Simulation summary

With r²SCANh, we obtain for zincblende AlP (#216) a volume of 20.5 Å³/atom.

Calculations on AlB2-type HfB2 (#191) with PBEsol yield a volume of 9.7 Å³/atom. Experiment gives it a volume of 9.90 Å³/atom (diffraction).

With optB88-vdW, we obtain for Li2Pt3B (#212) a volume of 13.3 Å³/atom. In the lab, it shows a volume of 12.84 Å³/atom (diffraction).

With rVV10, we obtain for BiPS4 (#73) a volume of 24.5 Å³/atom. In experiments on BiPS4 (Ibca), the volume is 24.13 Å³/atom (diffraction).